[HSE06+D3(BJ)] ordered AlP0.2As0.8 (space group No. 44), (100) face, 4.0 Å thick film: ionization potential = 6.20 eV
[DFT (PBE)] ordered Hf0.5Ti0.5SiC2 (space group No. 156), (11-20) face, 6.5 Å thick film: ionization potential = 3.88 eV
[PBE+D3] Al1 As3 Ga1 In1 (space group No. 44), (100) face, 8.3 Å thick film: ionization potential = 4.98 eV
[DFT (PBE)] brookite TiO2 (space group No. 61), (010) face, 9.3 Å thick film: ionization potential = 7.89 eV [experimental value: TiO2 (anatase, I41/amd): ionisation energy = 7.3 eV (valence band maximum relative to vacuum)]
[DFT (PBE)] wurtzite ZnO (space group No. 186), (10-10) face, 8.5 Å thick film: ionization potential = 5.81 eV [experimental value: ionisation energy = 7.82 eV ((10-10) face)]
[DFT (PBEsol)] Pd1 Si2 Ti1 (space group No. 26), (010) face, 4.8 Å thick film: ionization potential = 4.75 eV
[DFT (PBEsol)] alpha-Ga2O3 (space group No. 167), (0001) face, 6.7 Å thick film: ionization potential = 7.23 eV
[DFT (PBE)] SrIn2SbP (space group P63mc), (11-20) surface, 8.8 Å film: ionization potential = 3.69 eV
[DFT-LDA] CaMnO3 (space group Pnma), (100) surface, 10.6 Å film (remark: not the ground state): ionization potential = 5.43 eV
[DFT (PBE)] zinc-blende GaSb (space group F-43m), (110) surface, 13.2 Å film: ionization potential = 4.50 eV [experimental value: ionisation energy = 4.76 eV (single crystal, (110) face, photoelectric threshold)]
[WC] 3C-SiC, (110) face, hydrogen-terminated film, 9.2 Å thick: ionization potential = 5.06 eV
[rev-vdW-DF2] Bi1 Ge1 Sb1 Te4 (space group No. 160), 2D sheet, layer number N = 1 (remark: doubtful): ionization potential = 5.37 eV
[PBE+D3(BJ)] Cu1 In1 S2 (space group No. 156), (11-20) face, 3.9 Å thick film: ionization potential = 5.18 eV [experimental value: Cu1 In1 S2 (I-42d): ionisation energy = 5.05 eV]
[DFT (PBE)] Na2ZnGeO4 (space group C2/m), (010) surface, 6.1 Å film: ionization potential = 5.29 eV
[r2SCAN meta-GGA] wurtzite GaAs (space group P63mc), (11-20) surface, 8.1 Å film: ionization potential = 5.45 eV [experimental value: GaAs (F-43m): ionisation energy = 5.5 eV (photoemission threshold)]
[DFT-LDA] delta-GaSe (space group P63mc), sheet, 4 layers (remark: doubtful): ionization potential = 5.46 eV [experimental value: GaSe (P-6m2): ionisation energy = 5.4 eV (ultraviolet photoemission in ultrahigh vacuum)]